Calculated properties

When ScAl2Sb3 (P-6m2) is calculated with DFT-PBE, the electronic DOS in a window of about ±0.2 eV centered on the Fermi energy is 0.467 states/eV per atom. We ran DFT-PBEsol on ScInO3 (R32) (+3% biaxial strain in the (0001) plane) and found that its ε_zz (z normal to the (0001) plane) is -2.963 %. When In3GaSe4 (P3m1) (-1% uniaxial strain along [0001]) is calculated with PBE+D3(BJ), the lowest zone-centre optic mode frequency (negative when imaginary) is 19.30 cm-1. When Ge3Si3N8 (C2) (+0.8% biaxial strain in the (001) plane) is calculated with DFT-PBEsol, the calculated smallest valence-to-conduction band gap at the same k-point is 2.939 eV. When Ag2KVF6 (Fm-3m) is calculated with DFT-PBE, the net magnetic moment μ is 0.2 μB/atom. We ran DFT-PBEsol on CoPt2Ni3 (Cm) and found that its length of lattice vector a is 11.06 angstrom, its b-axis lattice constant is 2.635 angstrom, its c lattice constant is 5.142 angstrom, its D_calc is 14.20 g cm⁻³, its average distance from each atom to its closest neighbor is 2.520 angstrom and its lattice parameter β (conventional cell) is 102.7 degrees. We ran DFT (r2SCAN) on Pb2SeTe (R-3m) (remark: doubtful: it includes the strain energy of another functional's geometry) and found that its E_form is -0.6 eV atom⁻¹. We ran vdW-DF-C09 on iodic anhydride (P21/c) (-3% biaxial strain in the (010) plane) and found that its m_h* (harmonic average over directions) is 2.511 m₀. We ran PBEsol+U on a sheet of CuF2 (-1.2% biaxial strain in its plane) and found that its net magnetic moment μ is 0.3 μB/atom. When HfV2TiSi8 (Cm) is calculated with DFT-PBEsol, the electronic DOS in a window of about ±0.4 eV centered on the Fermi energy is 0.464 states/eV per atom. We ran PET-MAD-S 1.6 (machine-learned potential) on Hf3TiN4 (R-3m) (+0.8% biaxial strain in the (10-10) plane) and found that its E_strain is 1.841 meV/atom and its mean biaxial stress (tension positive) is 3.285 GPa. When zirconium(IV) oxide (Pbcn) is calculated with DFT-PBEsol, the static dielectric constant is 30. As measured, ZrO2 (phase not stated) has a static permittivity of 25. We ran DFT-PBE on FeNi (R-3m) (on the lattice of FePd) and found that its average distance from each atom to its closest neighbor is 2.684 angstrom and its average Ni-site bond length (12 nearest neighbors) is 2.703 angstrom. We ran TPSS on rock-salt SiC (Fm-3m) (remark: doubtful: it includes the strain energy of another functional's geometry) and found that its relative energy vs. the R3m polymorph is 703.3 meV/atom. We ran PBE+D3(BJ) on AlPS4 (P-42c) (+3% biaxial strain in the (001) plane) and found that its length of lattice vector a is 5.861 angstrom, its c lattice constant is 8.318 angstrom, its D_calc is 2.164 g cm⁻³, its average distance from each atom to its closest neighbor is 2.114 angstrom, its shortest P–neighbor distance in the first coordination shell is 2.080 angstrom and its maximum first-shell P–neighbour separation r_max is 2.080 angstrom. When thallium bismuth disulfide (R-3m) (-2.4% uniaxial strain along [11-20]) is calculated with DFT-PBEsol, the lowest zone-centre optic mode frequency (negative when imaginary) is 42.97 cm-1. We ran DFT-PBE on an ultrathin sheet of InGaSe2 (remark: doubtful) and found that its m_h* (harmonic average over directions) is 3.080 m₀. When Pr2Fe3B4C2 (C2/c) is calculated with DFT-PBE, the V/N is 11 Å³/atom. We ran r²SCAN+rVV10 on YV2CoH6 (Amm2) (on the lattice of ScV2CoH6) and found that its electronic DOS in a window of about ±0.2 eV centered on the Fermi energy is 0.470 states/eV per atom. When SrFeCO2 (P4/mmm) (+1.5% uniaxial strain along [001]) is calculated with RPBE, the V/N is 13 Å³/atom. When In5P2As3 (R3m) is calculated with DFT (LDA), the calculated E_gap is 0.0 eV. Measurements on In5P2As3 (alloy, F-43m) find a band gap of 0.79 eV (film, 77 K, photoluminescence). When B1 lithium hydride (-1.2% biaxial strain in the (111) plane) is calculated with DFT-PBE, the calculated E_gap is 3.0 eV. When MgZnTe2 (P3m1) is calculated with DFT-PBE, the E_form is -0.7 eV atom⁻¹. We ran DFT-PBEsol on L12 Pd3Mn (Pm-3m) and found that its V/N is 14 Å³/atom. When Pd3Mn (I4/mmm) is measured, the volume is 14.83 Å³/atom (diffraction). We ran DFT-PBE on rammelsbergite (NiAs2) (Pnnm) and found that its V/N is 17 Å³/atom. Measurements on it find a volume of 16.29 Å³/atom (diffraction). When InAlSb2 (P3m1) (+2% uniaxial strain along [11-20]) is calculated with GW (G0W0@PBE), the calculated E_gap is 0.8 eV. When an ultrathin sheet of NbWReS6 is calculated with DFT-PBE, the calculated E_gap is 1.3 eV. We ran GLLB-SC on ZrSiC2 (P63mc) and found that its m_h* (harmonic average over directions) is 0.376 m₀. We ran PET-OMat-S (machine-learned potential) on Al2CoCu (P4/mmm) (remark: without LO-TO splitting) and found that its ω_max(Γ) is 354 cm-1. We ran DFT-PBE on GaSc3N4 (Pmm2) (at 2 GPa) and found that its length of lattice vector a is 3.610 angstrom, its b-axis lattice constant is 4.502 angstrom, its c lattice constant is 6.351 angstrom, its D_calc is 4.192 g cm⁻³, its average distance from each atom to its closest neighbor is 2.073 angstrom and its shortest Sc–neighbor distance in the first coordination shell is 2.065 angstrom. We ran HSE06@PBE on epsilon-gallium monoselenide (+1.2% uniaxial strain along [11-20]) and found that its calculated smallest valence-to-conduction band gap at the same k-point is 1.402 eV. Experiment gives unstrained GaSe (2H epsilon layered hexagonal, P-6m2) a smallest direct gap of 2.02 eV (300 K, optical absorption). When La2PbTiO6 (P4/mmm) is calculated with DFT-PBEsol, the V/N is 14 Å³/atom.